Computed values

Crystal, Space group, lab value, Theory, Result
SrTi2Nb2O6, P4/mmm, -, Boltzmann equation in r²SCAN, off-diagonal share of the lattice thermal conductivity at 300 K from r2SCAN Boltzmann transport 5.97 %; mode-averaged phonon linewidth normalized by frequency at 300 K with the r2SCAN meta-GGA 2.6 %
monoclinic Zn2MoO4(TeO3), P21, "volume 14.14 Å³/atom (293 K, diffraction)", HSE06 hybrid DFT, mean atomic volume 15 Å3/atom
orthorhombic TaNiGe, Pnma, -, r²SCAN+rVV10, density 12.47 g/cc; ΔE vs. competing phases -79 meV atom⁻¹; cohesion energy 6.25 eV atom⁻¹; DOS(E_F) 0.45 per eV per atom
rhombohedral GaGeTe, R-3m, -, TASK, calculated TASK lowest direct band gap minus fundamental band gap 0.00 eV